Computed values

- ordered Sc0.25In0.25Al0.5N [P2/m], 4 GPa: r²SCAN longest Al–neighbour distance in the first coordination sphere 2.097 angstrom, volume change -1.661 %
- Y2ZrRh3 [P-3m1]: r²SCAN cell length a 4.745 angstrom, lattice parameter c 5.904 angstrom, density 8.335 g cm⁻³, mean nearest-neighbour distance 2.839 angstrom
- SrGeF6 [Fm-3m]: HISS (remark: without LO-TO splitting) highest phonon wavenumber at q = 0 (without LO–TO splitting) 683 1/cm
- Tl2ZrCl4IBr [Cm], +1.5% (001) biaxial strain: PET-OMat-S (machine-learned potential) total energy per atom referenced to zero strain 0.540 meV/atom, mean biaxial stress (tension positive) 0.150 GPa
- ordered RbAuSe0.5S1.5 [Amm2]: r2SCAN+rVV10 (remark: doubtful) orientationally averaged effective hole mass (harmonic average) 0.983 m_0
- Y3InN [Pm-3m], +2.25% (001) biaxial strain, out-of-plane dimension fixed: BEEF-vdW minimum optical phonon frequency ω_min at the Γ point (imaginary modes negative) 103.7 1/cm
- β1-Cu3Al [Fm-3m]: PET-OMAD-S (machine-learned potential) minimum optical phonon frequency ω_min at the Γ point (imaginary modes negative) 153.2 1/cm
- Rh5Pb [R32]: HSE06 minimum optical phonon frequency ω_min at the Γ point (imaginary modes negative) -83.71 1/cm
- MgCd2Se3 [P3m1]: GW (G0W0 from r2SCAN) calculated minimum direct band gap 2.062 eV
- HSF [P212121]: r2SCAN+D3(BJ) (remark: doubtful: it relaxed to a cell whose proportions differ from the given one's by over 8%) minimum optical phonon frequency ω_min at the Γ point (imaginary modes negative) 56.37 1/cm
- Rb2AcLaSe4 [P2/m]: r²SCAN heat of formation -2.1 eV per atom
- SrW2O6 [C2/m], -1% biaxial strain in the (001) plane: GGA-PBEsol minimum optical phonon frequency ω_min at the Γ point (imaginary modes negative) 109.5 1/cm
- W6PtGa [Pm-3]: LDA (remark: doubtful) mean density of states in a window of roughly ±0.2 eV centred on EF 0.462 states/eV per atom
- CsIn3Br4 [Cmmm]: r²SCAN heat of formation -1.1 eV per atom
- LaBiAl2O6 [Imm2], uniaxial strain ∥ [100]: -3%: SevenNet-0 (machine-learned potential) volume 11 Å³ per atom
- ordered Ba0.2Sr0.2Ca0.6O [Cm]: r²SCAN volume 16 Å³ per atom
- BaCaMgTe3 [Cmcm], -3% (100) biaxial strain: GGA-PBEsol total energy per atom referenced to zero strain 8.913 meV/atom, mean biaxial stress (tension positive) -1.493 GPa
- La2PdZnAs2O2 [P-4m2]: MACE-MPA-0 (machine-learned potential) G_VRH 32.58 GPa, modulus of elasticity (Hill average) 86.64 GPa, elastic constant C11 150.2 GPa, elastic constant C12 69.89 GPa, elastic constant C13 64.77 GPa, elastic constant C33 91.69 GPa
- BaRh2Cu [R-3m]: PET-OMAD-S (machine-learned potential) volume 22 Å³ per atom
- Sr3Mg3N2Sb2 [Fmmm]: LDA Γ-point frequency of the computational cell's topmost phonon branch 429.9 1/cm
- SnSSe [P21/m]: r2SCAN+rVV10 (remark: without LO-TO splitting) highest phonon wavenumber at q = 0 (without LO–TO splitting) 313 1/cm
- hexagonal Ni3Sn, +1.6% (0001) biaxial strain: vdW-DF3-opt1 volume 13 Å³ per atom [lab value: unstrained Ni3Sn (P63/mmc): volume 12.89 Å³/atom (diffraction)]
- GaTe [R3m]: r2SCAN+D3(BJ) calculated minimum direct band gap 1.087 eV [lab value: GaTe (P63/mmc): smallest direct gap 1.45 eV (film, optical transmission)]
- LaNiAs [I41md]: HSE06 calculated bandgap 0.0 eV